Calculated properties

Crystal  Symmetry  Case  Method  Remark  Result  lab value
GeSnSTe  Amm2  -  rev-vdW-DF2  -  theoretical density 5.621 g cm⁻³; average nearest-neighbour interatomic distance 2.678 Å; cell parameter a 4.210 Å; lattice constant b 4.171 Å; unit-cell edge length c 11.81 Å; avg. 1NN shell distance (Ge site) 2.377 Å  -
cubic HgSe₂  Pa3̄, cubic  -  DFT-PBE  -  theoretical density 7.346 g cm⁻³; average nearest-neighbour interatomic distance 2.555 Å; cell parameter a 6.870 Å; avg. 1NN shell distance (Se site) 2.374 Å  -
In2GaAlP4  P1  P1 order with 58% unlike pairs  DFT-r2SCAN  doubtful: it includes the strain energy of another functional's geometry  energy difference ΔE with respect to the Cm arrangement having 46% dissimilar-atom pairs -11.45 meV/atom  -
orthorhombic titanium monosilicide  Cmmm, orthorhombic  +0.5% (010) biaxial strain  DFT-PBE  -  calculated electronic band gap 0.00 eV  unstrained TiSi (Pnma): band gap 0 eV (metallic, no gap)
trigonal InScMn₂O₆  P3̄m1, trigonal  -3.6% biaxial strain in (0001), no Poisson relaxation  DFT (LDA)  -  near-Fermi-level density of states (DOS, window half-width ≈ 0.2 eV) 0.127 states/eV per atom; spin polarization ratio near the Fermi energy -30.70 %; highest spin moment of any atom 3.458 Bohr magnetons  -
anti-K2NiF4-type Sr₄Sb₂O  -  strained +4.5% in shear between [100] and [001]  DFT-PBEsol  -  calculated electronic band gap 0.80 eV  -
Ir2NiCu  P-6m2  -  DFT-PBE  -  heat of formation 0.09 eV per atom  -
orthorhombic Pb₄Zr₂Sb₂O₁₃  Imm2, orthorhombic  under uniaxial strain of -3.6% in the [100] direction, other dimensions fixed  DFT-PBEsol  -  E_strained − E_unstrained 16.31 meV/atom; uniaxial stress σ (positive in tension) -9.954 GPa  -
hcp copper  P6₃/mmc, hexagonal  +2% (112̄0) biaxial strain  GFN1-xTB (tight binding)  -  volume 14.3 Å3/atom  unstrained Cu (Fm-3m): volume 11.81 Å³/atom (diffraction)
PtZrTiS₆  -  2D form, +3% equibiaxial in-plane strain  DFT-r2SCAN  -  hole effective mass (harmonic mean over directions) 0.512 m_0; E_strained − E_unstrained 15.52 meV/atom; mean in-plane stress (σ_xx + σ_yy)/2 (negative in compression) 2.321 N/m  -
WSTe  -  2D form, -0.5% equibiaxial in-plane strain  DFT-PBEsol  doubtful  electron affinity χ 3.08 eV  -
W3MoSe8  Pmm2  +1% biaxial strain in the (010) plane  PBE+D3(BJ)  -  E_strained − E_unstrained 2.584 meV/atom; mean biaxial stress (tension positive) 2.224 GPa  -
cubic TaRuCoNi  F4̄3m, cubic  -  PBE+rVV10L  -  total magnetic moment per atom 0.47 Bohr magnetons per atom  -
orthorhombic ordered Sn₀.₅Si₀.₅O₂  Cmmm, orthorhombic  +2.4% (010) biaxial strain  DFT-PBEsol  without LO-TO splitting  highest Γ-point phonon frequency 790 cm^-1  -
hexagonal VPbS₂  P6₃/mmc, hexagonal  -  PET-OMAD-S (machine-learned potential)  -  volume 19.4 Å3/atom  -
rhombohedral ordered Si₀.₅Ge₀.₅  R3̄m, rhombohedral  uniaxial strain ε = +1% along [112̄0]  DFT-PBEsol  -  unit-cell edge length c 19.23 Å; theoretical density 3.875 g cm⁻³; average nearest-neighbour interatomic distance 2.397 Å; shortest bond length from Ge to its first coordination sphere 2.408 Å; maximum first-shell bond length around germanium 2.435 Å; average lateral strain -0.212 %  -
trigonal selenium  P3₁21, trigonal  -2% (0001) biaxial strain  DFT (LDA)  -  E_strained − E_unstrained 3.297 meV/atom; mean biaxial stress (tension positive) -1.059 GPa  -
wolframite-type scandium tantalate  -  -  HSEsol  -  calculated electronic band gap 5.69 eV  -
Pb2TiSiO6  P4/mmm  at 2.5 GPa  MACE-MPA-0 (machine-learned potential)  -  volume 11.4 Å3/atom  -
monoclinic FeNi₂ZnAl₂  Pm, monoclinic  under uniaxial strain of +2% in the [001] direction, other dimensions fixed  DFT-PBE  -  near-Fermi-level density of states (DOS, window half-width ≈ 0.4 eV) 0.633 states/eV per atom; spin polarization ratio near the Fermi energy -11.05 %; highest spin moment of any atom 0.899 Bohr magnetons; E_strained − E_unstrained 3.871 meV/atom; uniaxial stress σ (positive in tension) 5.217 GPa  -
Ti5SSe5Te4  P3m1  -  optB86b-vdW  doubtful: the average over energy may be far from the value at the Fermi level itself, and can even change the other way  near-Fermi-level density of states (DOS, window half-width ≈ 0.4 eV) 0.442 states/eV per atom  -
tetragonal Ca₂ZrPbO₆  P4/mmm, tetragonal  -  DFT (LDA)  without LO-TO splitting  highest Γ-point phonon frequency 838 cm^-1  -
Nb8AsP7  C2  -  DFT-PBE  -  shortest bond length from P to its first coordination sphere 2.522 Å; maximum first-shell bond length around phosphorus 2.576 Å  -
Mo2SSe2Te  P3m1  +2.25% shear strain between [11-20] and [0001]  MACE-MPA-0+D3(BJ) (machine-learned potential)  -  min. optical phonon freq. at Γ (imag. as negative) 17.27 cm^-1  -